Computed values

Mg4CI4 (I4/mmm); SevenNet-l3i5 (machine-learned potential) (remark: doubtful: it relaxed to a cell whose proportions differ from the given one's by over 8%); average volume per atom: 24 Å³/atom
SnGe3S4 (Pm); optB88-vdW (remark: doubtful: the k-points may have missed a band edge, or a crossing of bands); computed bandgap: 0.4 eV; vs observed: Ge0.75Sn0.25S (Pnma): band gap = 1.4 eV (nanostructure, diffuse reflectance)
AlInO3 (R3); PBEsol (remark: doubtful); reciprocal of the direction-averaged inverse hole effective mass: 2.696 m_0
GaInSc2O6 (R3), +0.5% (0001) biaxial strain; PBEsol (remark: doubtful); reciprocal of the direction-averaged inverse hole effective mass: 2.270 m_0